Simulation summary

r2SCAN+rVV10 predicts that ordered Hg0.5Zn0.5BeTe2 in I-4 has a cell volume per atom of 26.4 Å^3/atom.

r2SCAN meta-GGA gives ZnSr2Si2O7 in P-421m a cell volume per atom of 13.8 Å^3/atom.

r2SCAN meta-GGA gives Nb4TiS4 in Cm a cell volume per atom of 17.1 Å^3/atom.

r2SCAN meta-GGA predicts that TaTi2C2As2 in P-3m1 has a cell volume per atom of 13.7 Å^3/atom.

r2SCAN meta-GGA predicts that Ru4Ta5Ba in P4/nmm has a cell volume per atom of 21.6 Å^3/atom.

r2SCAN+rVV10 predicts that Sc3KO5 in Cmcm has a cell volume per atom of 12.5 Å^3/atom.

r2SCAN meta-GGA gives Ti3Sr4GeO12 in R-3m a cell volume per atom of 11.7 Å^3/atom.

DFT (PBEsol) gives MgAs2O6 in P-31m a cell volume per atom of 10.1 Å^3/atom.

r2SCAN meta-GGA predicts that AlPrBaO4 in P212121 has a cell volume per atom of 14.7 Å^3/atom.

r2SCAN meta-GGA gives RuCaGe3 in Pm-3n a cell volume per atom of 18.3 Å^3/atom.

r2SCAN meta-GGA gives VTa2N5 in Cmcm a cell volume per atom of 12.2 Å^3/atom.

r2SCAN meta-GGA gives InAu3AgPd5 in P4/mmm a cell volume per atom of 16.4 Å^3/atom.

r2SCAN+D4 gives Ta2Se in P4/nmm a cell volume per atom of 19.1 Å^3/atom. Experiment gives Ta2Se (P4/nmm) a volume of 18.67 Å³/atom (diffraction).

r2SCAN meta-GGA gives Ti2HfC2Sb2 in R-3m a cell volume per atom of 17.5 Å^3/atom.

r2SCAN+rVV10 predicts that Cs6Li6Sc47In37Te96 in P-3m1 has a cell volume per atom of 30.5 Å^3/atom.

r2SCAN meta-GGA gives Rh3Nb4O14 in P42/mnm a cell volume per atom of 11.3 Å^3/atom.